Computed values

## rock-salt CaTe in Fm-3m, (001) surface, 18.9 Å film
DFT-PBEsol results
conduction band minimum below the vacuum level: 3.12 eV
lab value: CaTe (Fm-3m): electron affinity 3.53 eV (temperature dependence of conductivity and thermionic emission)

## TiMoN (titanium molybdenum nitride) in I4̄m2, no. 119
DFT (r2SCAN) results
density of states N(E) averaged over approximately E_F ± 0.2 eV: 0.508 states/eV per atom

## BaAgNiP₂ (barium silver nickel phosphide) in I4̄m2, no. 119, (100) surface, 4.1 Å thick layer
DFT-PBEsol results
mean nearest-neighbour distance: 2.421 angstrom
height difference between the highest and lowest nuclei in the film: 4.584 angstrom
minimum interatomic distance: 2.192 angstrom

## intermetallic Ta₃Ga₂, (100)-oriented film, approx. thickness 10 Å, Cd instead of the outermost Ga
DFT-PBEsol results
computed bandgap: 0.00 eV

## (001)-oriented PdSbTe surface in P2₁3, no. 198, 6.6 Å thick layer
DFT-PBE results
remark: doubtful: the gap is so narrow that the bands may be crossed or inverted
computed bandgap: 0.05 eV
lab value: bulk PdSbTe (cobaltite type): band gap 0 eV (a metal, no gap)

## intermetallic LiZn, (111)-oriented film, approx. thickness 11 Å, Au instead of the outermost Li
LDA (VWN) results
computed bandgap: 0.00 eV

## intermetallic AuMn in Pm3̄m, no. 221, neutral gold monovacancy (VAu), 32 atoms/cell
DFT (r2SCAN) results
density of states N(E) averaged over approximately E_F ± 0.4 eV: 0.442 states/eV per atom
M_tot per cell: 0.000 μ_B
maximum spin magnetic moment on a single atom: 4.152 μ_B

## rock-salt lanthanum monoantimonide in Fm3̄m, no. 225
DFT-PBE results
a: 6.549 angstrom
theoretical density: 6.165 g cm⁻³
mean nearest-neighbour distance: 3.274 angstrom
minimum interatomic distance: 3.274 angstrom
lab value: a = 6.48 Å (NaCl type (B1))